Computed values

Task: estimate the PBE result for MnAu2Al (space group Fm-3m).
Answer: V/N 16.3 Å^3/atom

Q: What does SevenNet-l3i5 (machine-learned potential) give for Cd4 S1 Se1 Te2 (space group P-42m)?
A: The V/N is 32.0 Å^3/atom.

Task: estimate the PBEsol result for In1 Sb1 (space group Imm2).
Answer: V/N 26.7 Å^3/atom
Experiment gives In1 Sb1 (F-43m) a volume of 33.98 Å³/atom (diffraction).

Q: What does PET-OMat-S (machine-learned potential) give for Cd4 Te5 Zn1 (space group Imm2)?
A: The V/N is 34.9 Å^3/atom.

Task: estimate the MEAM (force field) result for hexagonal close-packed Li.
Answer: V/N 21.3 Å^3/atom
When Li (P63/mmc) is measured, the volume is 21.34 Å³/atom (78 K, diffraction).

Q: What does PBEsol give for B20 PtAl (space group P213)?
A: The V/N is 14.4 Å^3/atom.

Task: estimate the PBEsol result for zinc-blende SiGe (space group F-43m).
Answer: V/N 21.5 Å^3/atom

Task: estimate the r2SCAN result for tetragonal SiS2 (space group I-42d).
Answer: V/N 22.4 Å^3/atom
In the lab, it shows a volume of 21.34 Å³/atom (diffraction).

Q: What does r2SCAN give for cubic BAs (space group F-43m)?
A: The V/N is 13.7 Å^3/atom.
When it is measured, the volume is 13.63 Å³/atom (diffraction).

Q: What does RPBE give for Mn1 O4 V1 (space group Cmmm)?
A: The V/N is 10.0 Å^3/atom.

Task: estimate the MACE-MPA-0+D3(BJ) (machine-learned potential) result for 3R-MoS2 (space group R3m).
Answer: V/N 17.5 Å^3/atom
In the lab, it shows a volume of 17.68 Å³/atom (diffraction).

Task: estimate the PET-MAD-S 1.6 (machine-learned potential) result for Cr1 Na2 O4 (space group Cmcm).
Answer: V/N 13.5 Å^3/atom
When it is measured, the volume is 13.84 Å³/atom (diffraction).

Q: What does LDA give for Ag2Al2Se3S (space group C2)?
A: The V/N is 22.4 Å^3/atom.

Task: estimate the PBE result for Cd1 Pb1 S1 Te1 (space group R3m).
Answer: V/N 27.7 Å^3/atom

Q: What does PBE give for Ca1 Ge2 (space group P-3m1)?
A: The V/N is 23.7 Å^3/atom.

Q: What does r²SCAN+D4 give for Cd3 O4 Zn1 (space group C2/m)?
A: The V/N is 12.1 Å^3/atom.

Q: What does LDA give for O3 Pd4 Se1 (space group I-42m)?
A: The V/N is 14.0 Å^3/atom.

Task: estimate the PBE+D3(BJ) result for I3 La1 (space group R-3).
Answer: V/N 46.1 Å^3/atom

Task: estimate the r²SCAN+D3(BJ) result for Ga2 In1 N6 Sc3 (space group R3).
Answer: V/N 13.3 Å^3/atom

Task: estimate the PET-OMAD-S (machine-learned potential) result for Ga1 N3 Sc2 (space group P-3m1).
Answer: V/N 10.6 Å^3/atom

Q: What does r2SCAN give for Ni1 Pt1 Si2 (space group Pmc21)?
A: The V/N is 13.5 Å^3/atom.

Q: What does PBE+D3(BJ) give for YTaBr8 (space group P2)?
A: The V/N is 32.5 Å^3/atom.

Task: estimate the r²SCAN+rVV10 result for Bi1 Sb1 Sn1 Te4 (space group C2/m).
Answer: V/N 33.5 Å^3/atom

Q: What does MACE-MPA-0 (machine-learned potential) give for rock-salt LaN (space group Fm-3m)?
A: The V/N is 18.6 Å^3/atom.
Measurements on it find a volume of 18.62 Å³/atom (diffraction).